Simulation summary

* tungsten trioxide [P4/mmm], neutral O vacancy (site 2 of 2), (001) biaxial strain ε = -0.5%, 32-atom cell, W-rich limit: GGA-PBE (remark: doubtful: it includes the strain energy of another functional's geometry) defect formation energy -0.1 eV
* silver [R3̄m]: PET-OMat-S (machine-learned potential) mean atomic volume 18 A^3/atom; vs measured: Ag (Fm-3m): volume 16.87 Å³/atom (diffraction)
* BiSbO4 [Cmmm], (010) surface, 11.2 Å film: MACE-MPA-0+D3(BJ) (machine-learned potential) surface energy per unit area 0.6 J m⁻²
* ordered Ge₀.₇₅Si₀.₂₅ [C2/m], In atom occupying a Si lattice site, (112̄0)-oriented, in-plane biaxial strain of +1%, 1 of 8 sites doped: GFN1-xTB (tight binding) computed gap between the highest occupied and lowest unoccupied levels 0.000 eV
* (110)-oriented RuCuAl₂ surface [P4/mmm], 8.6 Å thick layer: GGA-PBEsol surface energy per unit area 1.8 J m⁻²
* CrPAs [C2/m]: SevenNet-0 (machine-learned potential) (remark: doubtful: it relaxed to a cell whose proportions differ from the given one's by over 8%) B_0 125 GPa
* GST124 [R3̄m]: GGA-PBEsol (remark: doubtful) average DOS within approximately ±0.2 eV of the Fermi level 0.320 states/eV per atom
* WMo2Si6 [C222]: PET-OMAD-S (machine-learned potential) mean atomic volume 13 A^3/atom
* Co3Se4 [C2/m], (001) surface, 15.8 Å film: HSE computed E_g 0.0 eV
* IrPtCoAl₃ [P4mm]: GGA-PBEsol mean atomic volume 13 A^3/atom
* PtPdSe₃S [P2₁]: r²SCAN (remark: doubtful: it includes the strain energy of another functional's geometry) formation energy from the elements -0.3 eV atom⁻¹
* 2H-SnS2 [P-3m1], Sb substituting for Sn, 1 in 9: PBE+D3(BJ) lattice parameter a 3.672 angstrom, c-axis length 5.788 angstrom, ⟨d⟩ from the doped site to its 6 NNs 2.632 angstrom, relative change in volume per atom 0.089 %